Calculations on In31MoO32 in P4mm with r²SCANh yield a volume per atom of 18.0 Å³ per atom. When SnCd2O4 (Pbam) is measured, the volume is 12.51 Å³/atom (diffraction). With r²SCAN, we obtain for inverse spinel SnCd2O4 in Imma a volume per atom of 14.0 Å³ per atom. With r²SCAN, we obtain for Zn2MgF6 in P42/mnm a volume per atom of 11.3 Å³ per atom. When Cu2WO4 (P1) is measured, the volume is 12.58 Å³/atom (diffraction). Calculations on Cu2WO4 in Pbcn with r²SCAN yield a volume per atom of 12.6 Å³ per atom. Calculations on Be2Ca2As2S in R-3m with r²SCAN+rVV10 yield a volume per atom of 19.0 Å³ per atom. Calculations on AlSi2S in R-3m with HSE yield a volume per atom of 22.4 Å³ per atom. With r²SCAN, we obtain for Al3Ru8Ge4Si3 in R-3m a volume per atom of 14.1 Å³ per atom. Calculations on TiNb10VB24 in P-3m1 with r²SCAN yield a volume per atom of 9.1 Å³ per atom. Calculations on ScLuBa2H2O4 in I4/mmm with r²SCAN yield a volume per atom of 14.7 Å³ per atom. With r²SCAN, we obtain for AlGaPtPd in P21 a volume per atom of 14.6 Å³ per atom. Calculations on AlSi2Te in P-3m1 with r²SCAN+D4 yield a volume per atom of 25.3 Å³ per atom. With r²SCAN, we obtain for Hf4PdAs2Te4 in P2/m a volume per atom of 23.9 Å³ per atom. Calculations on Be31InPTe31 in P1 with HSE yield a volume per atom of 22.4 Å³ per atom. Calculations on PdS2 in Pbca with r²SCAN+rVV10 yield a volume per atom of 19.0 Å³ per atom. With r²SCAN+rVV10, we obtain for BeCdS2 in I-42d a volume per atom of 18.8 Å³ per atom. With r²SCAN+rVV10, we obtain for Zn4Pt4La3Ba2Rb3C12 in P-3m1 a volume per atom of 21.1 Å³ per atom. With HSE06+D3, we obtain for C12As4N12BrF31 in P1 a volume per atom of 13.9 Å³ per atom. With r²SCAN, we obtain for Ni18Ge7Si2 in R3m a volume per atom of 11.6 Å³ per atom. Calculations on MgSnN2 in R-3m with r²SCAN+rVV10 yield a volume per atom of 11.1 Å³ per atom. With r²SCAN, we obtain for VCu2CsSe4 in Ama2 a volume per atom of 26.9 Å³ per atom. With r²SCAN, we obtain for Zr2CaO5 in Cmcm a volume per atom of 14.8 Å³ per atom. With r²SCAN, we obtain for Al2CuPN4 in I-42m a volume per atom of 9.9 Å³ per atom. With r²SCAN, we obtain for Cu2Ag5I8 in P-42m a volume per atom of 34.2 Å³ per atom. Calculations on distorted perovskite HfSrS3 with r²SCAN yield a volume per atom of 23.3 Å³ per atom.